Simulation summary

We ran HSE06 on ordered Cs0.5Rb1.5PI5 in Pmm2, #25 and found that its volume is 47.1 Å³ per atom.

We ran PBEsol+SOC on Ba2FeMoO6 in P4/mmm and found that its density of states within about 0.2 eV of the Fermi level is 0.323 states/eV per atom, its largest spin moment on one atom is 3.545 μB and its largest orbital moment on one atom, in size is 0.064 μB. When Ba2FeMoO6 (Fm-3m) is measured, the ordered moment is 4.1 μB (for Fe, give or take 0.1, at 10 K, by neutron diffraction, on a powder).

When ordered CuCo2Sn0.75Si0.25 in R-3m, #166 (at 8 GPa) is calculated with r2SCAN, the net magnetic moment is 0.43 μB per atom.

We ran HISS+SOC on Al1 Au6 Pd1 in I4/mmm, #139 and found that its volume is 16.6 Å³ per atom.